Formula, Symmetry, experiment, Functional, Result
Ba₂BiAlS₅, Pnma, -, r²SCAN+rVV10, elastic constant (C44) 34.1 GPa; elastic constant (C55) 18.7 GPa; elastic constant (C66) 19.0 GPa
Ba₂MgAl₃Sn₄, P4̄m2, -, DFT-r2SCAN, elastic constant (C11) 69.3 GPa; elastic constant (C12) 44.6 GPa; elastic constant (C13) 26.0 GPa; elastic constant (C33) 82.8 GPa; elastic constant (C44) 33.6 GPa; elastic constant (C66) 15.5 GPa
LaMgGa₂Al₂, P3̄m1, -, DFT-r2SCAN, quadrupole coupling size (Mg) 2.06 MHz; highest NQR line (Mg) 0.617 MHz; field gradient Vzz (Ga) 2.04 ×10²¹ V/m²; field gradient's asymmetry (Ga) 0.00; quadrupole coupling size (Ga) 8.44 MHz; highest NQR line (Ga) 4.22 MHz
C₂₀H₂₀CuN₁₀O₈, P1̄, -, r²SCAN+rVV10, field gradient Vzz (Cu) -9.37 ×10²¹ V/m²; field gradient's asymmetry (Cu) 0.20; quadrupole coupling size (Cu) 49.9 MHz; highest NQR line (Cu) 25.1 MHz
Fr₂Ag₂ZrSe₄, C222, -, r²SCAN+rVV10, mean Bader charge (Fr) 0.80 e; mean Bader charge (Ag) 0.20 e; mean Bader charge (Zr) 1.86 e; mean Bader charge (Se) -0.97 e
Cu₃Au₃Al₂, Pmmm, -, DFT-r2SCAN, "electrons per atom (filled shells, Cu 3d) 9.8; band centre from the Fermi level (filled shells, Cu 3d) -3.04 eV; electrons per atom (filled shells, Au 5d) 9.7; band centre from the Fermi level (filled shells, Au 5d) -5.60 eV; electrons per atom (filled shells, Al 3p) 2.6; band centre from the Fermi level (filled shells, Al 3p) -4.44 eV"
Sc₂AgAu₂, P4/mbm, -, DFT-r2SCAN, formation energy -0.67 eV/atom
CuAlTeSe, I2₁2₁2₁, -, DFT-r2SCAN, mean Bader charge (Cu) 0.32 e; mean Bader charge (Al) 2.10 e; mean Bader charge (Te) -1.12 e; mean Bader charge (Se) -1.30 e
SrAl₂Si₂O₈, C2/c, "refractive index 1.5871 (at 589 nm, greatest principal value, immersion)", r²SCAN shifted to the HSE06 gap, refractive index at 589 nm (at 35° from a) 1.56; refractive index at 589 nm (along b) 1.57; refractive index at 589 nm (at 25° from c) 1.58
Remeika phase Nd₃Co₄Sn₁₃, Pm3̄n, -, DFT-r2SCAN, formation energy -0.28 eV/atom
LaNiRh, Imma, -, DFT-r2SCAN, "electrons per atom (filled shells, La 5d) 2.4; band centre from the Fermi level (filled shells, La 5d) -2.80 eV; electrons per atom (filled shells, La 4f) 0.3; band centre from the Fermi level (filled shells, La 4f) -1.96 eV; electrons per atom (filled shells, Ni 3d) 8.8; band centre from the Fermi level (filled shells, Ni 3d) -1.72 eV"
Mn₂FeCo, F4̄3m, -, DFT-r2SCAN, bulk modulus 122 GPa
MnGaAlSe₄, I4̄, -, r²SCAN+rVV10, formation energy -0.88 eV/atom
KTl₂NpBr₆, P2₁/c, -, r²SCAN+U, site moments (Np) 3.78 μB
RbK₃Sb₂O₅, Cm, -, DFT-r2SCAN, nearest neighbours (Sb–O) 1.91 Å; nearest neighbours (K–O) 2.60 Å; nearest neighbours (Rb–O) 2.91 Å
K₂La₄Cu₄S₉, C2/m, -, DFT-r2SCAN, mean Bader basin volume (K) 20.9 Å³; mean Bader basin volume (La) 21.0 Å³; mean Bader basin volume (Cu) 15.7 Å³; mean Bader basin volume (S) 29.7 Å³
SrGeAs₂, I4̄2d, -, r²SCAN+rVV10, energy above hull 75 meV/atom; cohesive energy 3.70 eV/atom; density 4.89 g/cm³
MgHfCl6, P-31c, -, r²SCAN+rVV10, nearest neighbours (Hf–Cl) 2.45 Å; nearest neighbours (Mg–Cl) 2.49 Å
LiLa(CN2)2, P21/m, -, DFT-r2SCAN, distance to the next valence band 0.12 eV
Sc₂AuSn, I4/mmm, -, DFT-r2SCAN, colour CIELAB (L*) 68; colour CIELAB (a*) -1; colour CIELAB (b*) -7; colour CIELAB (C*) 7
Cs3CaSn2Br9, P-3m1, -, r²SCAN+rVV10 shifted to the HSE06 gap, theoretical onset above band gap 0.09 eV; onset of direct absorption at 10 per μm 3.06 eV; direct absorption at 589 nm 0.00 per μm; efficiency of an ideal solar cell 0.5 μm thick by direct absorption 8.3 %
DyMg, Pm3̄m, -, DFT-r2SCAN, permittivity at 633 nm (ε1) -1.9; permittivity at 633 nm (ε2) 19
Fe₅Rh, P4/mmm, -, DFT-r2SCAN, plasma frequency 5.50 eV; rms Fermi velocity 5.54 ×10⁵ m/s; resistivity times mean free path 11.2 ×10⁻¹⁶ Ω m²; lowest plasma frequency 5.33 eV; highest plasma frequency 5.58 eV; resistivity times mean free path along best axis 10.2 ×10⁻¹⁶ Ω m²
CaMnIrP2, I-4m2, -, DFT-r2SCAN, elastic constant (C11) 221 GPa; elastic constant (C12) 55.5 GPa; elastic constant (C13) 65.7 GPa; elastic constant (C33) 172 GPa; elastic constant (C44) 77.2 GPa; elastic constant (C66) 42.0 GPa